| compound | symmetry | system | theory | remark | result | experiment |
|---|---|---|---|---|---|---|
| Nb3Sn | Pm-3m | (111) surface, 4.8 Å film | WC | doubtful: the k-mesh, or the interpolation on it, may be too coarse | density of states within about 0.2 eV of the Fermi level 1.105 states/eV per atom | - |
| NbSb2 | C2/m | (1 1 0) face, 13.4 Å thin film | PBEsol | - | mean distance to the nearest neighbour 2.819 Å; distance between the film's outermost nuclei 12.38 Å; shortest distance between two atoms 2.743 Å | - |
| Sc2S2Se | I-4m2 | (100) surface, 7.5 Å film | r2SCAN+D3(BJ) | - | calculated smallest direct gap 0.738 eV | - |
| AgIn | P-6m2 | (11-20) face, 9.5 Å thin film | PBEsol | - | mean distance to the nearest neighbour 2.807 Å; distance between the film's outermost nuclei 8.346 Å; shortest distance between two atoms 2.762 Å | - |
| TiTaSiGe | Cm | (0 1 0) face, 5.3 Å thin film | PBEsol | doubtful: it includes the strain energy of another functional's geometry | surface energy 2.0 J/m² | - |
| LaRuSi | P4/nmm | As_Si, sublattice concentration 1/8 | PBE | - | substitution energy -0.2 eV | - |
| PdPb2 | I4/mcm | - | PET-OMat-S (machine-learned potential) | - | volume 24 Å³ per atom | volume 22.95 Å³/atom (diffraction) |
| CuBr2 | C2/m | sheet, 3 monolayers | PBE+D3(BJ) | - | density of states within about 0.2 eV of the Fermi level 0.712 states/eV per atom | - |
| In4Sb3As | I-42m | - | PBE | - | density of states within about 0.4 eV of the Fermi level 0.453 states/eV per atom | - |
| KSn₂AsBr₂ | P6̄m2 | neutral antisite arsenic on the bromine sublattice, 24-atom supercell, elemental reference states | PBEsol | doubtful | formation energy 2.4 eV | - |
| FeSi-type CoSi | - | (0 0 1) face, 6.6 Å thin film | PBE+D2 | doubtful: it includes the strain energy of another functional's geometry | surface energy 2.6 J/m² | - |
| ZrTiSi2 | Pmc21 | (0 1 0) face, 10.4 Å thin film | optB88-vdW | doubtful: it includes the strain energy of another functional's geometry | surface energy 2.4 J/m² | - |